B3LYP gives cubic BaZrO₃ (geometry: r2SCAN) a calculated minimum direct energy gap of 5.34 eV. As measured, it has a smallest direct gap of 4.89 eV (cubic perovskite, UV-visible transmittance). B3LYP predicts that Cs₂SnI₆ double perovskite (geometry: r2SCAN-rVV10) has a calculated minimum direct energy gap of 1.08 eV. G₀W₀@HSE06 gives LaPO4 (space group P21/c) (on the r2SCAN structure) a calculated minimum direct energy gap of 9.86 eV. In experiments on it, the optical gap is 8.0 eV (host exciton creation energy near 10 K). HSE06+D3 gives alpha-Sr₃(PO₄)₂ (space group R3̄m, #166) a calculated minimum direct energy gap of 7.82 eV. r²SCANh predicts that inverse spinel Fe₂TiO₄ (space group Imma, #74) has a calculated minimum direct energy gap of 0.65 eV. As measured, Fe2TiO4 (Fd-3m) has a band gap of 2.2 eV. r²SCANh predicts that orthorhombic BaBr₂ has a calculated minimum direct energy gap of 5.46 eV. G₀W₀@HSE06 predicts that Cs2HgSn3Se8 (space group P212121) (on the r2SCAN+rVV10 structure) has a calculated minimum direct energy gap of 2.43 eV. In the lab, it shows a band gap of 1.96 eV (orthorhombic). RPBE gives scheelite LiYF₄ a calculated minimum direct energy gap of 8.04 eV. When it is measured, the band gap is 10.0 eV (scheelite). MS2 predicts that ZnAl2O4 spinel (space group Fd-3m) has a calculated minimum direct energy gap of 4.30 eV. r²SCANh gives Gd₄GaSbS₉ (space group Aea2, #41) a calculated minimum direct energy gap of 3.22 eV. As measured, it has a band gap of 2.41 eV (orthorhombic). optB86b-vdW gives Tl₂Te (space group C2/c, #15) a calculated minimum direct energy gap of 0.57 eV. PBE0 predicts that EuCdGeS₄ (space group Ama2, #40) has a calculated minimum direct energy gap of 3.02 eV. In experiments on it, the band gap is 2.5 eV. revPBE gives KIO4 (space group I41/a) a calculated minimum direct energy gap of 2.55 eV. LAK predicts that spinel Er₂CdS₄ (remark: 4f levels left out) has a calculated minimum direct energy gap of 1.95 eV. As measured, it has a band gap of 1.8 eV (spinel). r²SCANh predicts that KSb (space group P2₁/c, #14) has a calculated minimum direct energy gap of 1.37 eV. As measured, it has a band gap of 0.9 eV. HISS predicts that double perovskite La₂MgTiO₆ (geometry: r2SCAN) has a calculated minimum direct energy gap of 5.73 eV.